DFT results

Task: estimate the r2SCAN result for Hf₃Pt₄ (R-3).
Answer: volume 18 Å³ per atom

Q: What does r2SCAN give for Er₄Mg₃Si₂ (Cmmm)?
A: The volume is 24 Å³ per atom.

Q: What does PBEsol give for TaW₄ (I4/m)?
A: The volume is 16 Å³ per atom.

Task: estimate the r²SCAN+rVV10 result for Ti2BiO (P21/m).
Answer: volume 17 Å³ per atom

Task: estimate the r2SCAN result for AgMg₄GaS₆ (P3).
Answer: volume 22 Å³ per atom

Q: What does r²SCAN+rVV10 give for La5Ga2Si2O4Cl2 (P-4m2)?
A: The volume is 21 Å³ per atom.

Q: What does r2SCAN give for Be₈BCl₃F₁₆ (P2)?
A: The volume is 18 Å³ per atom.

Task: estimate the HSE06 result for CuMgTeI (P-42₁m).
Answer: volume 31 Å³ per atom

Task: estimate the r2SCAN result for Yb₃Ga₂As₂S₂ (R-3m).
Answer: volume 22 Å³ per atom

Q: What does PBEsol give for Nb₄Al₄Si₂C₉ (P-3m1)?
A: The volume is 11 Å³ per atom.

Task: estimate the r²SCAN+U result for Al₃UMo₄O₂₀ (P-1).
Answer: volume 15 Å³ per atom

Task: estimate the r2SCAN result for Cu₂Cd₃Ge₂S₈ (P-4).
Answer: volume 22 Å³ per atom

Q: What does r2SCAN give for LuBeAlO₄ (Pnma)?
A: The volume is 10 Å³ per atom.

Task: estimate the HSE06 result for Ca₅Si₂O₈(O₂) (P2₁/c).
Answer: volume 14 Å³ per atom

Task: estimate the HSE06 result for Cu₂SiO₃ (P-42m).
Answer: volume 27 Å³ per atom

Q: What does PBEsol give for TaNi2 (I4/mmm)?
A: The volume is 13 Å³ per atom.
In the lab, it shows a volume of 13.11 Å³/atom (diffraction).

Q: What does HSE06 give for HfV₂O₆ (C2/m)?
A: The volume is 14 Å³ per atom.

Task: estimate the r2SCAN result for SrLaBiZnO6 (P21).
Answer: volume 14 Å³ per atom

Task: estimate the r2SCAN result for ZrTiWN4 (P2/m).
Answer: volume 12 Å³ per atom

Q: What does r²SCAN+rVV10 give for Bi₄In₂S₉ (P-3c1)?
A: The volume is 25 Å³ per atom.

Q: What does HSE06+D3 give for InI (Cmcm)?
A: The volume is 34 Å³ per atom.
When it is measured, the volume is 37.20 Å³/atom (diffraction).

Q: What does r²SCAN+U give for BiNi₂O₂(PO₄) (Cmcm)?
A: The volume is 12 Å³ per atom.

Task: estimate the r2SCAN result for TcP2O6 (C2/c).
Answer: volume 13 Å³ per atom

Q: What does HSEsol give for Sr₂InGaO₅ (Ima2)?
A: The volume is 14 Å³ per atom.